DFT results

Compound  Space group  System  Theory  Remark  Result  measured
Rh2Cu3  #166  under biaxial strain of +1% in the (0001) plane  SG4  -  near-Fermi-level density of states (DOS, window half-width ≈ 0.2 eV) 0.877 states/eV per atom; strain-induced change in total energy 3.127 meV per atom; mean in-plane normal stress in the tension-positive convention 3.955 GPa  -
Au2CaGeSe2Te2  #5  -  LMBJ  -  hole effective mass (harmonic mean over directions) 0.812 m_0  -
KTaO3  #221  +0.5% axial strain in the [110] direction  DFT (PBEsol)  without LO-TO splitting  maximum zone-center phonon frequency (no LO-TO splitting) 533 cm-1  unstrained KTaO3 (Pm-3m): highest zone-centre phonon 546 cm⁻¹ (single crystal, 300 K, hyper-Raman scattering)
Lu2O2Se  #164  -  PET-MAD-S 1.6 (machine-learned potential)  -  directionally averaged lattice thermal conductivity κ_L at 300 K 14.08 W m-1 K-1; phonon thermal conductivity κ_ph in the plane normal to c at 300 K 16.21 W m-1 K-1; c-axis κ_lat at 300 K 9.821 W m-1 K-1; average lattice thermal conductivity of the isotopically pure crystal at 300 K 14.57 W m-1 K-1  -
NbRuNiAl  #119  -  r²SCAN-L  -  near-Fermi-level density of states (DOS, window half-width ≈ 0.2 eV) 0.640 states/eV per atom; average band velocity magnitude at E_F 2.277 10⁵ m/s  -
Ba2LaNbO6  #12  -2% axial strain in the [100] direction  LC-ωPBE  -  theoretical direct band gap 10.21 eV; strain-induced change in total energy 3.469 meV per atom; σ (uniaxial, tension positive) -3.494 GPa  -
MgTi2W  P4/mmm  -  hybrid DFT (HSE06)  -  bulk elastic modulus 104 GPa  -
Mo2W2Se3S5  #8  -  PET-OMAD-S+D3(BJ) (machine-learned potential)  -  maximum zone-centre vibrational frequency of the computational cell 437.9 cm-1; excess enthalpy over a mechanical mixture of P-6m2 MoWSe4 and P-6m2 MoWS4 -3.532 meV per atom  -
K2NaPO4  I-4  -  DFT (r2SCAN)  -  theoretical direct band gap 4.979 eV  -
Na3InI2Cl4  #2  -  DFT (r2SCAN)  -  mean atomic volume 29.5 Å^3/atom  -
WC-type MoN  #187  +2.25% [1-100]/[11-20] shear strain  DFT (PBEsol)  -  near-Fermi-level density of states (DOS, window half-width ≈ 0.2 eV) 0.533 states/eV per atom; average band velocity magnitude at E_F 6.397 10⁵ m/s; strain-induced change in total energy 3.640 meV per atom; τ 5.253 GPa  -
Au2AgGa  #123  -  r²SCAN+rVV10  -  ρλ perpendicular to the c-axis 8.134 10⁻¹⁶ Ω m²; out-of-plane (c-axis) ρλ product 9.650 10⁻¹⁶ Ω m²  -
D022-TiGa3  I4/mmm  -  PET-OMAD-S (machine-learned potential)  -  Voigt–Reuss–Hill shear modulus 67.97 GPa; Young's modulus (Voigt–Reuss–Hill average) 167.7 GPa; elastic stiffness coefficient c11 186.7 GPa; elastic stiffness coefficient c12 95.04 GPa; elastic stiffness coefficient c13 46.35 GPa; elastic stiffness coefficient c33 197.0 GPa  -
MnGe  P6/mmm  -  DFT (PBEsol)  -  lowest q = 0 optical phonon frequency ν_opt (minus sign if imaginary) 138.7 cm-1  -
La3Zn  #123  -  hybrid DFT (HSE06)  -  near-Fermi-level density of states (DOS, window half-width ≈ 0.2 eV) 1.056 states/eV per atom; average band velocity magnitude at E_F 3.282 10⁵ m/s  -
ScB4N5  I-4m2  -  hybrid DFT (HSE06)  -  theoretical energy gap 1.00 eV  -
Bi4Sb2S3  #164  -  optB88-vdW  -  lowest q = 0 optical phonon frequency ν_opt (minus sign if imaginary) -67.65 cm-1  -
LiZnSn  #216  -  DFT (PBEsol)  -  elastic stiffness coefficient c44 12.77 GPa; Drude plasma energy ħω_p averaged over directions 8.338 eV; product of resistivity and electron mean free path, averaged over directions 8.338 10⁻¹⁶ Ω m²; ν_VRH 0.386; v_L (polycrystal) 3.195 km s⁻¹; transverse wave speed c_T in a polycrystalline solid 1.377 km s⁻¹  -
CaNi2Sn2O7  #139  -  SevenNet-0 (machine-learned potential)  not the ground state  lowest q = 0 optical phonon frequency ν_opt (minus sign if imaginary) -133.7 cm-1  -
CrMn2Ni  #123  -0.75% axial strain in the [100] direction  DFT (PBEsol)  doubtful  total magnetic moment per atom 1.05 Bohr magnetons per atom  -
Ta3Ge5As  C2  -  DFT (PBEsol)  -  v_L (polycrystal) 5.232 km s⁻¹; transverse wave speed c_T in a polycrystalline solid 3.134 km s⁻¹; Debye characteristic temperature from elastic data 410.6 K  -
rock-salt PbTe  Fm-3m  +3.6% uniaxial strain along [111], other dimensions held  r²SCAN+rVV10  -  theoretical energy gap 0.85 eV  unstrained PbTe (Fm-3m): band gap 0.3 eV (298 K)
Ge5Sb3  #221  -  hybrid DFT (HSE06)  -  bulk elastic modulus 69 GPa  -
Ti3Fe2Ga3  #189  -  DFT (r2SCAN)  -  lowest q = 0 optical phonon frequency ν_opt (minus sign if imaginary) 124.1 cm-1  -
Nb4Pt  #69  -  DFT (PBEsol)  -  mean atomic volume 16.9 Å^3/atom  -
LiAgIn2Se3Te  P1  -  PET-MAD-S 1.6 (machine-learned potential)  -  bulk elastic modulus 37 GPa  -
Zr2Au3  #129  -  DFT (PBEsol)  without LO-TO splitting  maximum zone-center phonon frequency (no LO-TO splitting) 221 cm-1  -
HfTiSn4  #97  -  hybrid DFT (HSE06)  -  mean atomic volume 24.2 Å^3/atom  -
VCoSi  F-43m  -  DFT (r2SCAN)  without LO-TO splitting  maximum zone-center phonon frequency (no LO-TO splitting) 373 cm-1  -
BeCdO2  I-42d  +2% uniaxial strain along [100]  DFT (r2SCAN)  -  lattice parameter c 7.540 Å; volumetric mass density 6.087 g/cm³; mean NN distance 1.805 Å; distance from cadmium to the closest atom in its first coordination shell 2.230 Å; maximum first-shell bond length around cadmium 2.242 Å; mean transverse normal strain -0.897 %  -
RbCdClBr2  P21/m  -  PET-OMAD-S (machine-learned potential)  -  mean atomic volume 31.8 Å^3/atom  -
CrB3  R-3m  -  DFT (PBEsol)  -  bulk elastic modulus 267 GPa  -